Calculated properties

When Cd2Hg6S5Te3 (space group P3m1) is calculated with PET-MAD-S 1.6 (machine-learned potential), the C44 is 11.55 GPa, the polycrystalline Poisson's ratio ν (Hill average) is 0.359, the polycrystalline longitudinal elastic wave velocity v_l is 3.066 km/s, the transverse sound velocity v_t of the polycrystalline aggregate is 1.437 km/s and the Debye characteristic temperature from elastic data is 156.3 K.
We ran DFT (PBEsol) on rhombohedral GaScB2O6 (space group R-3) and found that its Debye characteristic temperature from elastic data is 749.9 K.
We ran DFT (PBEsol) on monoclinic TaEuS4 (space group C2/c) and found that its net magnetization is 1.0 μ_B/atom.
We ran PET-MAD-S 1.6 (machine-learned potential) on MgIn2HfO6 (space group R-3) (-1% uniaxial strain along [1-100]) and found that its ΔE vs. the undeformed cell is 0.850 meV atom⁻¹ and its tension-positive uniaxial stress is -2.157 GPa.
When tetragonal Fe5ZrMn4 (space group P4/mmm) (6 GPa) is calculated with optB88-vdW, the density of electronic states g(E) within roughly 0.2 eV on either side of the Fermi level is 1.475 states/eV per atom, the spin polarisation in the vicinity of the Fermi level is 35.88 % and the largest local magnetic moment (spin contribution) is 2.010 μ_B.
When orthorhombic SnSi5 (space group C222) is calculated with GFN1-xTB (tight binding), the Voigt–Reuss–Hill shear modulus is 36.33 GPa, the aggregate Young's modulus Y (VRH) is 94.73 GPa, the polycrystalline Poisson's ratio ν (Hill average) is 0.304, the hardness (Vickers, empirical estimate) is 5.486 GPa, the polycrystalline longitudinal elastic wave velocity v_l is 6.466 km/s and the transverse sound velocity v_t of the polycrystalline aggregate is 3.433 km/s.
When rhombohedral WV3Ta2 (space group R-3m) (biaxially strained by +2% in the (11-20) plane, cell otherwise fixed) is calculated with DFT (PBEsol), the computed E_gap is 0.0 eV.
We ran HSEsol on NbBSe (space group R-3m) and found that its density of electronic states g(E) within roughly 0.2 eV on either side of the Fermi level is 0.152 states/eV per atom.
We ran r2SCAN meta-GGA on orthorhombic TiBaP2 (space group Cmcm) and found that its E_f is -1.2 eV per atom.
We ran DFT (PBEsol) on monoclinic Ni2MgO3 (space group C2/c) (remark: not the ground state) and found that its net magnetization is 0.6 μ_B/atom.
When Cs2TlAlCl6 (space group Fm-3m) (+1.5% biaxial strain in the (111) plane, other dimensions held) is calculated with DFT (PBEsol) (remark: doubtful), the CBM effective mass is 0.44 m_e.
We ran vdW-DF2 on Co2S (space group Cmcm) (at 2 GPa) and found that its V/N is 15 Å^3/atom.
When TaCoSe5 (space group Cmcm) (on the lattice of TaCoTe5) is calculated with HSE03, the largest local magnetic moment (spin contribution) is 2.098 μ_B.
When Mg2TiVIr2Zn2 (space group P-4m2) is calculated with r2SCAN meta-GGA, the C33 is 194.0 GPa, the C44 is 73.83 GPa, the polycrystalline Poisson's ratio ν (Hill average) is 0.355, the polycrystalline longitudinal elastic wave velocity v_l is 4.866 km/s, the transverse sound velocity v_t of the polycrystalline aggregate is 2.309 km/s and the Debye characteristic temperature from elastic data is 315.9 K.
When Nb3CoNi2Si3 (space group P3m1) is calculated with MACE-MPA-0 (machine-learned potential) (remark: without LO-TO splitting), the highest phonon wavenumber at q = 0 (without LO–TO splitting) is 302 cm⁻¹.
When Nb4CO2N (space group P4/mmm) is calculated with DFT (PBEsol), the V/N is 11 Å^3/atom.
Experimentally, Mn7CaO12 (R-3) has a volume of 10.01 Å³/atom (293 K, diffraction). When cubic Mn7CaO12 (space group Im-3) is calculated with PET-OMat-S (machine-learned potential) (remark: not the ground state), the V/N is 11 Å^3/atom.
When Au2GaSn2 (space group Cmc21) is calculated with DFT (PBEsol) (remark: without LO-TO splitting), the highest phonon wavenumber at q = 0 (without LO–TO splitting) is 201 cm⁻¹.
When orthorhombic Ga5Hf3 (space group Pmmm) is calculated with SevenNet-l3i5 (machine-learned potential) (remark: without LO-TO splitting), the highest phonon wavenumber at q = 0 (without LO–TO splitting) is 204 cm⁻¹.
We ran DD-r2SCANH on monoclinic Zr3SrBaO8 (space group Cm) and found that its computed E_gap is 6.8 eV.
When Cs3RhF6 (space group C2/m) is calculated with r2SCAN meta-GGA, the lattice constant a is 11.41 angstrom, the length of lattice vector b is 6.524 angstrom, the unit-cell parameter c is 6.898 angstrom, the crystal density is 4.798 g cm⁻³, the average nearest-neighbour interatomic distance is 2.284 angstrom and the interaxial angle β in the conventional cell is 123.9 degrees.
When tetragonal GaInCo2Ir2Hf2 (space group I-4) is calculated with DFT (PBEsol), the density of electronic states g(E) within roughly 0.4 eV on either side of the Fermi level is 0.540 states/eV per atom, the spin polarisation in the vicinity of the Fermi level is -1.43 %, the largest local magnetic moment (spin contribution) is 0.942 μ_B and the E_rel (reference: P-4m2 ordering, 100% unlike pairs) is 85.37 meV atom⁻¹.
When orthorhombic C2H6Br5SeTa (space group Cmc2_1) (+0.8% (100) biaxial strain) is calculated with r2SCAN+D3(BJ), the V/N is 20 Å^3/atom.
When monoclinic AlInCu2O4 (space group P2/m) is calculated with r2SCAN+D4, the computed E_gap is 1.4 eV.